Computed values

Crystal & Symmetry & System & Functional & Result & experiment \\
\hline
CrSiTe$_{3}$ & R$\bar{3}$, No. 148 & - & PBE+D3(BJ) & lattice parameter along the a axis 6.751 Å; c 19.89 Å; crystal density 5.875 g cm⁻³; average nearest-neighbor distance 2.521 Å; average layer spacing d$_{avg}$ 6.628 Å & a = 6.747 Å (hexagonal), density 5.621 g/cm³ (hexagonal, calculated from X-ray cell) \\
TiNbN2 & P4/mmm & - & GGA-PBEsol & lattice parameter along the a axis 3.044 Å; c 4.295 Å; crystal density 7.040 g cm⁻³; average nearest-neighbor distance 2.148 Å; average nearest-neighbor distance around N (CN = 6) 2.151 Å & - \\
PtSnSe$_{4}$ & P2/m, No. 10 & substitutional zirconium on the tin site, substitution level 1/4 & r2SCAN+D3(BJ) & lattice parameter along the a axis 5.857 Å; b 3.775 Å; c 6.435 Å; avg. dopant–NN distance (6 neighbors) 2.702 Å; volume change per atom 0.270 % & - \\
NiFeSi$_{4}$ & R$\bar{3}$m, No. 166 & substitutional cobalt on the iron site, substitution level 1/4 & GGA-PBE & lattice parameter along the a axis 3.808 Å; c 18.71 Å; avg. dopant–NN distance (8 neighbors) 2.320 Å; volume change per atom -0.169 % & - \\
Co4GeSi3 & R3 & - & GGA-PBEsol & lattice parameter along the a axis 6.256 Å; c 7.712 Å & - \\
InGaAlSb3 & Pmm2 & Si substituting for Sb (site 4 of 6), 1 in 12 & GGA-PBEsol & lattice parameter along the a axis 4.387 Å; b 4.396 Å; c 18.74 Å; avg. dopant–NN distance (4 neighbors) 2.467 Å; volume change per atom -2.111 % & - \\
KO$_{3}$Cl phase II & R3m, No. 160 & - & r²SCAN & lattice parameter along the a axis 5.742 Å; c 8.505 Å; crystal density 2.514 g cm⁻³; average nearest-neighbor distance 1.769 Å; average nearest-neighbor distance around Cl (CN = 3) 1.496 Å & KO3Cl (P21/m): density 2320 kg/m³, or 2.32 g/cm³ (298 K) \\
Ta$_{2}$O$_{5}$ & - & (010)-oriented slab, approximately 13 Å thick & GGA-PBEsol & lattice parameter along the a axis 3.848 Å; b 3.875 Å; average nearest-neighbor distance 1.923 Å; geometric thickness (center to center of the outermost atoms) 10.99 Å & - \\
post-perovskite IrCaO$_{3}$ & - & - & GGA-PBE & lattice parameter along the a axis 3.209 Å; b 9.854 Å; c 7.353 Å; crystal density 8.008 g cm⁻³; average nearest-neighbor distance 2.087 Å; average nearest-neighbor distance around Ca (CN = 8) 2.464 Å & a = 3.147, b = 9.859 Å (post-perovskite, Cmcm setting, diffraction, on the paper's own axes) \\
InVSe4 & Pmn21 & - & PBE+D3(BJ) & lattice parameter along the a axis 3.465 Å; b 6.749 Å; c 11.30 Å; crystal density 6.054 g cm⁻³; average nearest-neighbor distance 2.512 Å; average layer spacing d$_{avg}$ 5.648 Å & - \\
MoBiN$_{3}$ & P4mm, No. 99 & - & rev-vdW-DF2 & lattice parameter along the a axis 3.851 Å; c 4.820 Å; crystal density 8.062 g cm⁻³; average nearest-neighbor distance 1.982 Å; average layer spacing d$_{avg}$ 4.819 Å & - \\
AlGa$_{4}$InSb$_{6}$ & P3m1, No. 156 & - & r²SCAN & lattice parameter along the a axis 4.394 Å; c 21.52 Å & - \\